Ga₅AlPSb₅ in P3m1, #156
functional: HSE06
theoretical band gap: 0.0 eV

alpha-quartz silicon(IV) oxide in P3₂21, #154, at a pressure of 12 GPa
functional: PBEsol
lowest q = 0 optical phonon frequency ν_opt (minus sign if imaginary): 154.1 cm⁻¹
lattice thermal conductivity at 300 K, averaged over x, y and z: 13.67 W/m·K
phonon thermal conductivity perpendicular to the c-axis at 300 K: 9.281 W/m·K
κL,c(300 K): 22.44 W/m·K
κl,avg (300 K, no isotope scattering): 13.72 W/m·K
measured: SiO2 (P3221) at ambient pressure: thermal conductivity = 12.1 W/(m K) (along c, 295 K, lock-in micro-thermography); SiO2 (low quartz, P3121) at ambient pressure: thermal conductivity = 6 W/(m K) (single crystal, in the basal plane, 298 K); SiO2 (quartz, P3121) at ambient pressure: thermal conductivity = 7.69 W/(m K) (average over directions)

Cs2Pd3Se4 in Fmmm
functional: r2SCAN
formation energy: -0.9 eV/atom

ZrHfAg in P4/nmm, #129
functional: SG4
N(E) within ~0.2 eV of EF: 0.972 states/eV per atom

MgTiCu₄ in F4̄3m, #216
functional: LDA
N(E) within ~0.2 eV of EF: 0.556 states/eV per atom

CuPt-ordered GaP₀.₅As₀.₅
functional: MACE-MPA-0 (machine-learned potential)
mean atomic volume: 22 Å³/atom

BiInS3 in P21/m, +1.6% biaxial strain in the (010) plane
functional: DD-RSH-CAM
theoretical band gap: 2.2 eV
measured: BiInS3 (Pnma): band gap = 1.3 eV (film, 500 nm, optical absorption)

ZrNi₆Al in P4/mmm, #123
functional: r2SCAN
ρph(300 K) in the ab plane: 17.48 μΩ·cm
phonon-limited electrical resistivity ρc at 300 K: 19.29 μΩ·cm
e-ph coupling constant: 0.111
electron MFP at 300 K: 14.89 nm